Calculated properties

SrSnHf$_{2}$O$_{6}$ (R3, rhombohedral) by DD-r2SCANH => calculated smallest direct gap 4.985 eV
In$_{2}$Ga$_{2}$BAs$_{5}$ (R3m, rhombohedral), under biaxial strain of -4.5% in the (0001) plane by MS0 => calculated band gap 0.00 eV
zircon (ZrSiO$_{4}$), under biaxial strain of +2% in the (110) plane by HSE06+BSE => binding energy of the lowest direct exciton 0.888 eV, energy of the lowest bright exciton 5.790 eV, refractive index at 589 nm with excitons 2.044 [observed: unstrained ZrSiO4 (zircon, I41/amd): refractive index = 1.923 (at 589 nm, approximate)]
Sn$_{2}$H$_{2}$Cl$_{4}$ (P2$_{1}$/c, monoclinic) by r2SCAN+rVV10 (remark: doubtful) => mean electron effective mass 1.55 electron masses
Al$_{4}$SiC$_{4}$ (P6$_{3}$mc, hexagonal), under 3 GPa pressure by PBEsol => volume 11.0 Å³ per atom [observed: Al4SiC4 (P63mc) at ambient pressure: volume = 11.20 Å³/atom (298 K, diffraction)]
WS$_{2}$, freestanding sheet, +1% in-plane biaxial strain by HSE06 => ionization potential 6.22 eV
Mg$_{2}$ZnGeO$_{4}$ (C2/m, monoclinic) by DD-RSH-CAM => onset of strong absorption (10 per μm) 4.391 eV, reflectance at 589 nm 13.20 %, refractive index at 589 nm 2.141, extinction coefficient at 589 nm 0.000, refractive index at 193 nm 2.620, extinction coefficient at 193 nm 0.734
K$_{2}$ZrTaO$_{6}$ (Fm$\bar{3}$m, cubic) by LDA (remark: without LO-TO splitting) => highest zone-center phonon frequency 882 cm⁻¹
O (P4$_{2}$/mnm, tetragonal) by SCAN+rVV10 => volume 15.8 Å³ per atom
CaFePdSi2 (I-4m2) by r2SCAN => density of states within about 0.2 eV of the Fermi level 0.383 states/eV per atom
ordered MnAl$_{1.5}$Ga$_{1.5}$ (C222, orthorhombic) by PET-OMat-S (machine-learned potential) => volume 14.4 Å³ per atom
TiNi3SiGe (P-6m2) by PET-MAD-S 1.6 (machine-learned potential) => volume 12.4 Å³ per atom
Ag$_{2}$CuSn (Fm$\bar{3}$m, cubic) by r2SCAN => formation energy 0.16 eV per atom
W2Co2Ni3 (Cmmm), spins 120° spiral by LDA => net magnetic moment 0.00 μB per atom
Fe$_{4}$CoTl$_{5}$ (P4/mmm, tetragonal) by PBEsol => net magnetic moment 1.01 μB per atom
Mo$_{2}$NbW$_{5}$ (Cmmm, orthorhombic), in the Ta$_{2}$NbW$_{5}$ lattice by r2SCAN => elastic Debye temperature 374.2 K